DFT (PBEsol) gives tetragonal Pd2Ti [I4/mmm, No. 139] a DOS within ~0.2 eV of EF of 0.698 states/eV per atom and an avg. Fermi velocity vF of 3.280 10⁵ m/s. DFT (r2SCAN) predicts that tetragonal Ba2FeTaO6 (barium iron tantalate) [P4/mmm, No. 123] (remark: not the ground state) has a mass density of 7.483 g/cm³, a mean nearest-neighbour (NN) spacing of 2.148 angstrom, a lattice parameter along the a axis of 4.024 angstrom, a length of lattice vector c of 8.323 angstrom and a mean bond length between the Ba site and its 12 nearest neighbours of 2.886 angstrom. DFT (PBEsol) predicts that orthorhombic CoTa3 [Cmcm, No. 63] has a lowest Γ-point phonon frequency excluding acoustic modes (imaginary reported as negative) of 54.20 1/cm. DFT (r2SCAN) predicts that Sr4AuZn3 [Pmm2] (-3% biaxial strain in the (001) plane) (remark: doubtful) has a strain energy per atom of 6.899 meV/atom. HSE06+D3 gives monoclinic benzene (C6H6) [P21/c, No. 14] ((001) in-plane biaxial strain of +1.5%) a calculated minimum direct band gap of 5.441 eV, a strain energy per atom of -0.114 meV/atom and a direction-averaged in-plane stress σip (positive for tension) of 0.131 GPa. hybrid DFT (HSE06) gives rhombohedral AlGe2O6Ta [R-3, No. 148] (ordered, space group R-3, 0% unlike pairs) a calculated bandgap energy of 1.95 eV. DFT (PBEsol) predicts that tetragonal CoFe4NiPd2 [I4/mmm, No. 139] ((001)-plane biaxial strain: +2.4%, cell clamped out of plane) has a mean nearest-neighbour (NN) spacing of 2.602 angstrom, a minimum first-shell distance around Pd of 2.602 angstrom and a longest Pd–neighbour distance in the first coordination sphere of 2.636 angstrom. r²SCAN+D3(BJ) gives monoclinic C8H20AsLiO4 [C2/c, No. 15] (under 3 GPa) a cell volume per atom of 7.5 Å³/atom. DFT (r2SCAN) predicts that rhombohedral Hg2Mg5Se7 [R3m, No. 160] has a me* of 0.14 mₑ. SOGGA predicts that monoclinic CdI4Ti2 [C2/m, No. 12] ((001) in-plane biaxial strain of +0.8%) has a cell volume per atom of 31.5 Å³/atom. DFT (PBEsol) gives tetragonal Ba5Hf4O13 [I4/mmm, No. 139] ([001] axis strained uniaxially by +2%) a hole effective mass (harmonic mean over directions) of 1.557 mₑ, a strain energy per atom of 4.013 meV/atom and a uniaxial stress (tension positive) of 4.406 GPa. vdW-DF-C09 gives tetragonal Al2LaSnZn [I4mm, No. 107] a DOS within ~0.2 eV of EF of 0.505 states/eV per atom. r²SCAN-L predicts that tetragonal Ag4Ba2CuGe3 [P-4m2, No. 115] (remark: doubtful) has a DOS within ~0.2 eV of EF of 0.431 states/eV per atom. PBE+U gives orthorhombic BaGdMn4O7 [Cmc21, No. 36] a total magnetic moment per atom of 0.49 μB per atom. HSE06+D3 predicts that triclinic C24H18N6 [P-1, No. 2] ((010) in-plane biaxial strain of -1.2%) has a lattice parameter along the a axis of 6.819 angstrom, a cell length b of 8.646 angstrom, a length of lattice vector c of 9.355 angstrom, a mass density of 1.378 g/cm³, a mean nearest-neighbour (NN) spacing of 1.153 angstrom and a minimum first-shell distance around H of 1.020 angstrom. In experiments on C24H18N6 (P-1), a = 6.899, b = 8.655, c = 9.67 Å (single crystal, 298 K, single-crystal X-ray diffraction, on the paper's own axes). DFT-LDA gives graphite (carbon) [P63/mmc, No. 194] ([1-100] axis strained uniaxially by +1.5%) a strain energy per atom of 5.300 meV/atom and a uniaxial stress (tension positive) of 16.05 GPa.